Formula; Symmetry; Case; Functional; Remark; Average volume per atom [Å³/atom]; expt.
CaPd2SiAs; #107; -; PET-OMat-S (machine-learned potential); -; 18.4; -
Cu3Sn; #221; -; PBEsol; -; 13.8; Cu3Sn (Cmcm): volume 14.29 Å³/atom (293 K, diffraction)
Ni4Mn3Cu; #42; -; PBEsol; doubtful; 11.0; -
Ta3Pt; Pm-3n; -; r²SCAN; -; 17.2; -
CaMgRh2N2; #69; -; r²SCAN; -; 14.4; -
TiAuB; #164; -; r²SCAN; -; 13.0; -
MgSr2Zn; Fm-3m; -; r²SCAN; -; 33.0; -
ordered Sn0.2Si0.8; #12; -; r²SCAN; -; 22.7; -
NbMo3; Immm; at 8 GPa; r²SCAN; -; 15.7; -
β1-Cu3Al; -; +1.5% uniaxial strain along [111]; MS-PBEl; -; 12.2; -
chalcopyrite BeGeN2; -; -; PBEsol; -; 9.2; -
CaPdF5; #15; -; HSE06; -; 15.4; -
BaO3; #41; -; PBE0+SOC; -; 17.0; -
Cs2LiCdF6; #139; -; HSE06; doubtful: it relaxed to a cell whose proportions differ from the given one's by over 8%; 17.6; -
MnHfN2; #156; -; SCAN+rVV10; doubtful: a missing or small moment may come from starting with too little spin, or none; 10.8; -
Ti3Cr2; #166; -; r²SCAN; -; 14.5; -
Mo2RhNi; #47; -; PET-OMat-S (machine-learned potential); -; 14.0; -
ZrTa3Si4Te4; #107; -1.2% biaxial strain in the (001) plane; r2SCAN+D3(BJ); -; 20.9; -
Sr3InPO3; #194; -; SevenNet-0 (machine-learned potential); -; 25.2; -
GaAl4As3Sb2; #160; -; r²SCAN; -; 25.3; -
barium yttrium tantalate; #87; -; r2SCAN+rVV10; -; 14.9; -
SnGeSi; #12; -1.6% biaxial strain in the (100) plane; HSE06; -; 24.8; -
Li2YScS4; #10; -; PET-OMat-S (machine-learned potential); -; 19.2; -
BeCd2Hg3Te6; #156; -; PBEsol; -; 32.3; -